When ZnV4GaC2 (space group P-6m2) is calculated with PET-OMAD-S (machine-learned potential) (remark: without LO-TO splitting), the ω$_{max}$(Γ) is 721 1/cm.

When AlNbO4 (space group F-43m) is calculated with optB88-vdW (remark: without LO-TO splitting), the ω$_{max}$(Γ) is 1013 1/cm.

When Nb1 Pt3 (space group P4/mmm) is calculated with PET-OMAD-S (machine-learned potential) (remark: without LO-TO splitting), the ω$_{max}$(Γ) is 233 1/cm.

When Co1 Pt3 (space group I4/mmm) is calculated with r²SCAN (remark: without LO-TO splitting), the ω$_{max}$(Γ) is 195 1/cm.

When TlCaRhI6 (space group P312) is calculated with revPBE0 (remark: without LO-TO splitting), the ω$_{max}$(Γ) is 199 1/cm.

When Al1 Cu2 La1 (space group P6$_3$/mmc) is calculated with GGA-PBEsol (remark: without LO-TO splitting), the ω$_{max}$(Γ) is 327 1/cm.

We ran GGA-PBEsol on TaAl (space group Cmmm) (remark: without LO-TO splitting) and found that its ω$_{max}$(Γ) is 307 1/cm.

We ran r²SCAN on Al2 Ni3 Ti1 (space group P4/mmm) (remark: without LO-TO splitting) and found that its ω$_{max}$(Γ) is 344 1/cm.

When Ga2AlP2As (space group P-3m1) is calculated with GGA-PBEsol (remark: without LO-TO splitting), the ω$_{max}$(Γ) is 275 1/cm.

When Ge1 O8 Zr3 (space group I$\bar{4}$2m) (+2.25% shear strain between [001] and [110]) is calculated with GGA-PBEsol (remark: without LO-TO splitting), the ω$_{max}$(Γ) is 737 1/cm.

When K1 O1 Rb1 (space group P4$_2$/mmc) is calculated with GGA-PBEsol (remark: without LO-TO splitting), the ω$_{max}$(Γ) is 289 1/cm.

We ran r²SCAN on Mo2 N1 (space group I4$_1$/amd) (remark: without LO-TO splitting) and found that its ω$_{max}$(Γ) is 629 1/cm.

We ran HISS on W3Rh (space group Fm-3m) (remark: without LO-TO splitting) and found that its ω$_{max}$(Γ) is 195 1/cm.

When chi-WCo$_3$ (-1% biaxial strain in the (0001) plane) is calculated with r²SCAN (remark: without LO-TO splitting), the ω$_{max}$(Γ) is 314 1/cm.

We ran PET-MAD-S 1.6 (machine-learned potential) on Ge1 Pb3 S4 (space group R$\bar{3}$m) (remark: without LO-TO splitting) and found that its ω$_{max}$(Γ) is 255 1/cm.

We ran LDA on Ge2 Se1 Te1 (space group R3m) (+3% uniaxial strain along [1-100]) (remark: without LO-TO splitting) and found that its ω$_{max}$(Γ) is 208 1/cm.

We ran r²SCAN on Al5P4As (space group I-4) (at 1 GPa) (remark: without LO-TO splitting) and found that its ω$_{max}$(Γ) is 443 1/cm.

When Al1 C1 O1 Y1 (space group R$\bar{3}$m) is calculated with MACE-MPA-0 (machine-learned potential) (remark: without LO-TO splitting), the ω$_{max}$(Γ) is 653 1/cm.

We ran rVV10 on Sr2HgI4 (space group R-3m) (on the lattice of Ca2HgI4) (remark: without LO-TO splitting) and found that its ω$_{max}$(Γ) is 176 1/cm.

When Sc3As2S (space group P-3m1) (+3.6% biaxial strain in the (0001) plane, other dimensions held) is calculated with LDA (remark: without LO-TO splitting), the ω$_{max}$(Γ) is 276 1/cm.

When Zn2In3GaO8 (space group R-3m) is calculated with r²SCAN (remark: without LO-TO splitting), the ω$_{max}$(Γ) is 624 1/cm.

We ran HSE06 on Cu1 Ir2 Zn3 (space group Cmmm) (on the lattice of Ir2AuZn3) (remark: without LO-TO splitting) and found that its ω$_{max}$(Γ) is 235 1/cm.

We ran GGA-PBEsol on Mo6 Pt1 Rh1 (space group Pm$\bar{3}$) (remark: without LO-TO splitting) and found that its ω$_{max}$(Γ) is 272 1/cm.

When KNa2SbSeS3 (space group Cm) is calculated with r²SCAN (remark: without LO-TO splitting), the ω$_{max}$(Γ) is 379 1/cm.

When Mo3Co2Ni (space group P-6m2) is calculated with HSE06 (remark: doubtful; without LO-TO splitting), the ω$_{max}$(Γ) is 269 1/cm.

We ran rVV10 on In4Se3S (space group Cm) (remark: without LO-TO splitting) and found that its ω$_{max}$(Γ) is 256 1/cm.

When Bi2 Cd2 Mg1 (space group P$\bar{3}$m1) is calculated with GGA-PBEsol (remark: without LO-TO splitting), the ω$_{max}$(Γ) is 154 1/cm.

We ran r²SCAN on Sr2CaInN (space group P4/mmm) (remark: without LO-TO splitting) and found that its ω$_{max}$(Γ) is 264 1/cm.

When hollandite TiO$_2$ is calculated with r²SCAN (remark: without LO-TO splitting), the ω$_{max}$(Γ) is 848 1/cm. Experimentally, TiO2 (rutile, P42/mnm) has a highest zone-centre phonon of 826 cm⁻¹ (Raman).

When Mo4 Ta1 (space group I4/m) (+2.4% biaxial strain in the (001) plane) is calculated with CHGNet 0.3.0 (machine-learned potential) (remark: without LO-TO splitting), the ω$_{max}$(Γ) is 136 1/cm.

We ran N12 on NbAsP (space group C2/m) (+1.2% shear strain between [001] and [010]) (remark: without LO-TO splitting) and found that its ω$_{max}$(Γ) is 399 1/cm.

When Mg1 Rh2 Y2 (space group Immm) (at 1.5 GPa) is calculated with r²SCAN (remark: without LO-TO splitting), the ω$_{max}$(Γ) is 322 1/cm.